Computed values

Measurements on unstrained HgTe (F-43m) find a band gap of 0 eV (a semimetal, at an unstated temperature). HSE06 predicts that cubic HgTe (mercury(II) telluride) (F-43m) (uniaxial [111] strain of +1%) has a computed VBM–CBM gap of 0.0 eV.
PET-OMat-S (machine-learned potential) gives tetragonal GeSi2 (I41/amd) (+2.4% biaxial strain parallel to (001)) an energy difference ΔE with respect to the unstrained lattice of 10.76 meV per atom and an average in-plane stress (σxx + σyy)/2 (tensile > 0) of 3.284 GPa.